DFT results

Experimentally, SeZn (F-43m) has a volume of 22.55 Å³/atom (diffraction). At the revPBE+D3(BJ) level, zinc-blende SeZn shows a mean atomic volume of 22.4 Å³ per atom.
In the lab, unstrained H3KMg (Pm-3m) shows a volume of 13.04 Å³/atom (diffraction). At the DFT-PBEsol level, H3KMg (Pm-3m, no. 221) (-2.25% uniaxial strain along [111]) shows a mean atomic volume of 12.3 Å³ per atom.
According to DFT-PBEsol, N3Ta2W (P-6m2, no. 187) has a N(E) within ~0.2 eV of EF of 0.358 states/eV per atom, a GH of 210.2 GPa, an E_VRH of 531.5 GPa, a stiffness matrix element C11 of 654.9 GPa, a stiffness matrix element C12 of 202.8 GPa and a stiffness matrix element C13 of 227.7 GPa.
According to DFT-PBEsol, Zr2TaWN2 (P4mm) (remark: without LO-TO splitting) has a highest phonon wavenumber at q = 0 (without LO–TO splitting) of 529 1/cm.
According to PBEsol on HSE06 bands + spin-orbit coupling, Zn2STe (P3m1) has a μh (⊥ c, 300 K) of 215.4 cm² V⁻¹ s⁻¹, a 300 K hole mobility along the crystallographic c axis of 29.70 cm² V⁻¹ s⁻¹, a μh (strain-plane average, 300 K) of 215.4 cm² V⁻¹ s⁻¹ and an out-of-plane hole mobility at 300 K (normal to the strain plane) of 29.70 cm² V⁻¹ s⁻¹.
Experiment gives unstrained PbS (Fm-3m) a density of 7.5 g/cm³ (300 K). According to DFT-r2SCAN, galena (PbS) (+1% biaxial strain in the (001) plane) has a calculated density of 7.323 g/cm³, a mean nearest-neighbour distance of 2.980 Å, a minimum distance from Pb to its nearest neighbors of 2.980 Å, a maximum first-shell Pb–neighbour separation r_max of 3.017 Å and a strain along the (001) plane normal of -0.251 %.
According to PET-OMAD-S (machine-learned potential), HgLiP (F-43m, no. 216) has a bulk modulus B of 60 GPa.
At the PBE+D3(BJ) level, GaAlO3 (R3m) (-1% biaxial strain in the (0001) plane) shows a bulk modulus B of 107 GPa.
At the EAM (force field) level, AgMo3 (Pm-3m, no. 221) shows a mean atomic volume of 17.5 Å³ per atom.
In the lab, unstrained C (Fd-3m) shows a smallest direct gap of 7.3 eV (ultraviolet reflectance with Kramers-Kronig analysis). According to revPBE, C (Fd-3m, no. 227) (-1.6% biaxial strain in the (001) plane) has a calculated smallest direct gap of 5.528 eV.
At the PET-MAD-S 1.6 (machine-learned potential) level, CuIrPtRu (P3m1, no. 156) shows a mean atomic volume of 13.9 Å³ per atom.
According to DFT-r2SCAN, Al4La (I4/mmm, no. 139) (on the lattice of SrAl4) has a phonon-limited basal-plane resistivity at 300 K of 33.26 μΩ cm, a c-axis electron-phonon resistivity at 300 K of 27.82 μΩ cm, an electron-phonon interaction constant lambda of 0.640 and an electron mean free path at 300 K of 5.386 nm.
At the SevenNet-0 (machine-learned potential) level, CHf2P (R3m, no. 160) shows a bulk modulus B of 123 GPa.
In the lab, unstrained Li3N (P6/mmm) shows a band gap of 2.2 eV (300 K). According to HSE06@PBE, beta-Li3N (+3% uniaxial strain along [1-100], other dimensions held) has a calculated energy gap of 2.27 eV.
At the DFT-PBEsol level, half-Heusler HfNiSi shows a stiffness matrix element C44 of 94.67 GPa, a VRH Poisson's ratio of 0.262, a longitudinal wave speed cL in a polycrystal of 5.596 km/s, a transverse wave speed cT in a polycrystalline solid of 3.178 km/s and a Debye temperature (elastic) of 420.9 K.
In experiments on OZn (P63mc) at ambient pressure, the band gap is 3.2 eV (300 K). According to DFT (LDA), wurtzite OZn (P6_3mc, no. 186) (at 8 GPa) has a calculated smallest direct gap of 0.856 eV.
According to DFT-r2SCAN, Al4TaW (P4/mmm, no. 123) has a mean atomic volume of 15.7 Å³ per atom.
At the DFT-PBEsol level, delafossite AgInO2 (R-3m) (-0.5% biaxial strain in the (0001) plane) shows a stiffness matrix element C33 of 327.8 GPa, a stiffness matrix element C44 of 10.64 GPa, an energy difference ΔE with respect to the unstrained lattice of 0.629 meV atom⁻¹, a mean in-plane stress (negative in compression) of -0.981 GPa and a VRH Poisson's ratio of 0.386.
Measurements on unstrained InP (F-43m) find a band gap of 1.35 eV (300 K). According to GW (G0W0 from LDA), zinc-blende InP (-2.25% uniaxial strain along [001], other dimensions held) has a calculated smallest direct gap of 1.315 eV.
At the DFT-r2SCAN level, Heusler InMgNi2 shows a mean atomic volume of 14.3 Å³ per atom.
At the DFT (LDA) level, PbSe2Zn (P-4m2, no. 115) (on the lattice of CdZnSe2) (remark: without LO-TO splitting) shows a highest phonon wavenumber at q = 0 (without LO–TO splitting) of 274 1/cm.
At the DFT-PBEsol level, Hf3Ni4Sn4Zr (P-43m, no. 215) shows a bulk modulus B of 139 GPa.
According to PET-OMAD-S (machine-learned potential), CsCl-type AgSc (+1% uniaxial strain along [001]) (remark: without LO-TO splitting) has a highest phonon wavenumber at q = 0 (without LO–TO splitting) of 171 1/cm.
According to GW (G0W0 from PBE), antifluorite Rb2Se (+2.4% biaxial strain in the (001) plane) has a calculated energy gap of 3.22 eV.
In the lab, unstrained O2Ru (rutile, P42/mnm) shows a resistivity of 35.2 μΩ cm (300 K). At the DFT-PBEsol level, rutile-type O2Ru (+0.75% uniaxial strain along [110]) shows an intrinsic resistivity at 300 K of 42.9 μΩ cm.
According to PW91, α-Ge (-1.5% biaxial strain in the (001) plane) has a N(E) within ~0.2 eV of EF of 0.023 states/eV per atom, an energy difference ΔE with respect to the unstrained lattice of 4.112 meV atom⁻¹ and a mean in-plane stress (negative in compression) of -1.850 GPa.
Experiment gives ClCs (Pm-3m) a volume of 35.04 Å³/atom (diffraction). According to DFT (LDA), alpha-ClCs (Pm-3m, no. 221) has a mean atomic volume of 31.4 Å³ per atom.
At the DFT-r2SCAN level, CaMg2P2 (P-3m1, no. 164) shows a mean atomic volume of 21.6 Å³ per atom.
At the DFT-PBEsol level, AgO2Sc (P6_3/mmc, no. 194) (remark: without LO-TO splitting) shows a highest phonon wavenumber at q = 0 (without LO–TO splitting) of 672 1/cm.
At the DFT-PBE level, BaCO3 (R3m, no. 160) (+4.5% uniaxial strain along [0001]) (remark: doubtful) shows a directional harmonic mean hole mass ⟨1/mh*⟩⁻¹ of 2.362 m₀.
At the PET-MAD-S 1.6 (machine-learned potential) level, antifluorite Mg2Sn (Fm-3m, no. 225) (+1.5% biaxial strain in the (001) plane) shows a frequency of the lowest Γ-point optical mode (negative values denote imaginary frequencies) of 179.6 1/cm.
At the DFT (LDA) level, AlAs4Ga3 (R3m, no. 160) shows a directional harmonic mean hole mass ⟨1/mh*⟩⁻¹ of 0.104 m₀.